Simulation summary

ZrTa3Si8 (Cm) by DFT-PBE (remark: doubtful: it includes the strain energy of another functional's geometry) => ΔHf -0.4 eV per atom
InSc3O6 (R3, no. 146) by MACE-MPA-0 (machine-learned potential) => ΔHf -3.2 eV per atom
AlBP2 (C2/m, no. 12) by DFT-PBEsol => ΔHf -0.1 eV per atom
Nb2Ti3N5 (R-3m, no. 166) by DFT-PBE (remark: doubtful: it includes the strain energy of another functional's geometry) => ΔHf -1.4 eV per atom
VKTeO4 (P6_3, no. 173) by PBE+U => ΔHf -1.9 eV per atom
RuTiSr2O6 (P4/mmm, no. 123) by DFT-PBE (remark: doubtful: it includes the strain energy of another functional's geometry) => ΔHf -2.5 eV per atom
Al2GaInSb4 (Pmm2, no. 25) by DFT-r2SCAN (remark: doubtful: it includes the strain energy of another functional's geometry) => ΔHf -0.2 eV per atom
Al4PbCaSe8 (P422, no. 89) by DFT-PBEsol (remark: doubtful: it includes the strain energy of another functional's geometry) => ΔHf -1.0 eV per atom
ordered Zr0.5Ti0.5N (R-3m, no. 166) by revPBE => ΔHf -1.8 eV per atom
cubic zirconium carbide by DFT-PBE => ΔHf -0.9 eV per atom; vs expt.: formation enthalpy = -44.1 kcal/mol (298 K)
cotunnite-type lead(II) fluoride by rev-vdW-DF2 => ΔHf -2.5 eV per atom; vs expt.: formation enthalpy = -677 kJ/mol (298.15 K, handbook compilation of thermochemical data)
VMnCa2O6 (P4/mmm, no. 123) by DFT-PBE => ΔHf -2.5 eV per atom
Mn3S2Se (I-4m2), spins ferromagnetic by LAK (remark: doubtful: it includes the strain energy of another functional's geometry) => ΔHf -1.1 eV per atom
Ag2HgSiTe4 (I-42m) by DFT-r2SCAN => ΔHf -0.1 eV per atom
Sc3TlC (Pm-3m) by DFT-PBEsol => ΔHf -0.7 eV per atom
SrAl2ZrO6 (I-42m) by DFT-PBEsol => ΔHf -3.1 eV per atom
AlRhMo3Nb3 (Pmm2, no. 25) by PET-OMat-S (machine-learned potential) => ΔHf -0.2 eV per atom
NiPdSi2 (P2_1/m, no. 11) by DFT-PBEsol => ΔHf -0.6 eV per atom
CaB12Si (P4/mmm, no. 123) by DFT-PBEsol => ΔHf 0.0 eV per atom
HfBe12 (I4/mmm, no. 139) by DFT-PBEsol (remark: doubtful: it includes the strain energy of another functional's geometry) => ΔHf -0.2 eV per atom
InBiSb2Te6 (R3m, no. 160) by PBE+D3(BJ) => ΔHf -0.2 eV per atom
HgCaOS (P6_3mc, no. 186) by SevenNet-0 (machine-learned potential) => ΔHf -1.4 eV per atom
SiAs2CSe5 (P3m1, no. 156) by DFT (LDA) => ΔHf 0.4 eV per atom
SrCd2CO (P3m1) by SevenNet-l3i5 (machine-learned potential) => ΔHf -0.3 eV per atom